First-principles data

Task: estimate the rev-vdW-DF2 result for SiBiSe3 [R-3] (remark: doubtful: two programs disagree under rev-vdW-DF2).
Answer: calculated band-gap energy 0.58 eV

Task: estimate the HSE06 hybrid DFT result for CuNCO [Cm] (+2.4% [010] uniaxial strain).
Answer: calculated band-gap energy 4.03 eV

Task: estimate the DD-r2SCANH result for alpha-quartz GeO2 [P3121] (-2% uniaxial strain along [0001]).
Answer: calculated band-gap energy 7.45 eV
In the lab, unstrained GeO2 (hexagonal, quartz type, P3121) shows a band gap of 6.6 eV.

Q: What does rMS-RPBEl give for TaFe2 [Fd-3m]?
A: The calculated band-gap energy is 0.00 eV.
Measurements on TaFe2 (P63/mmc) find a band gap of 0 eV (metallic, no gap).

Q: What does GGA-PBEsol give for SnAg2Se3 [Cmc2_1] (remark: doubtful: the gap is so narrow that the bands may be crossed or inverted)?
A: The calculated band-gap energy is 0.02 eV.
In the lab, SnAg2Se3 (phase not stated) shows a band gap of 0.81 eV (293 K, photoelectric measurements).

Q: What does r2SCAN meta-GGA give for ordered FeSi4As1.5P2.5 [P1] (P1 atomic arrangement with 58% mixed pairs)?
A: The calculated band-gap energy is 1.27 eV.

Task: estimate the HSE03 result for Ca2MoRuO6 [C2/m].
Answer: calculated band-gap energy 0.00 eV

Task: estimate the GFN1-xTB (tight binding) result for 4H-Ge (strained +1.5% in shear between [0001] and [11-20]).
Answer: calculated band-gap energy 0.00 eV

Q: What does r2SCAN meta-GGA give for In2GeS [Pmn2_1] (pressure: 1.5 GPa)?
A: The calculated band-gap energy is 0.00 eV.

Task: estimate the GW (G0W0@HSE06) result for NbOBr2I [C2].
Answer: calculated band-gap energy 2.76 eV

Task: estimate the HSEsol result for HfZrPdS6 [P1] (-1% biaxial strain in the (010) plane).
Answer: calculated band-gap energy 1.36 eV

Task: estimate the HSE06 hybrid DFT result for Al2Ba2O5 [P4/mmm] (pressure: 20 GPa).
Answer: calculated band-gap energy 2.61 eV

Task: estimate the HSE06+D3 result for C3H7PO2 [P-1] (pressure: 4 GPa).
Answer: calculated band-gap energy 5.17 eV

Task: estimate the rMS-RPBEl result for ZnSnF6 [R-3].
Answer: calculated band-gap energy 4.08 eV

Q: What does HSE06 hybrid DFT give for Sc2Y6CN [P4/mmm] (lattice fixed to that of Y6Ga2CN)?
A: The calculated band-gap energy is 0.00 eV.

Task: estimate the optB88-vdW result for scheelite WCaO4 (+3% [001] uniaxial strain).
Answer: calculated band-gap energy 4.09 eV

Q: What does r2SCAN meta-GGA give for GaAl2Mg [I-4m2] (lattice fixed to that of MgIn2Ga)?
A: The calculated band-gap energy is 0.00 eV.

Task: estimate the r2SCAN meta-GGA result for Sr2Zr3O8 [C2/m].
Answer: calculated band-gap energy 4.41 eV

Task: estimate the GW (G0W0@PBEsol) result for LiF2H [R-3m].
Answer: calculated band-gap energy 12.66 eV

Q: What does HSE06 hybrid DFT give for UBa2Na2O2S4 [P-1] (+1.5% isotropic strain within the (001) plane)?
A: The calculated band-gap energy is 2.62 eV.

Task: estimate the r2SCAN+rVV10 result for Al2Ge2TeSe [P2/m].
Answer: calculated band-gap energy 1.16 eV

Q: What does r2SCAN meta-GGA give for Ru2La3Ge3 [C2/m] (-1% isotropic strain within the (010) plane)?
A: The calculated band-gap energy is 0.00 eV.

Task: estimate the rMGGAC result for ZnTe [P63/mmc] (started as P63/mmc).
Answer: calculated band-gap energy 0.00 eV
When ZnTe (F-43m) is measured, the band gap is 2.39 eV (2 K).

Task: estimate the HISS result for C8H16N2O8S2 [P-1] (-1% [001] uniaxial strain).
Answer: calculated band-gap energy 5.45 eV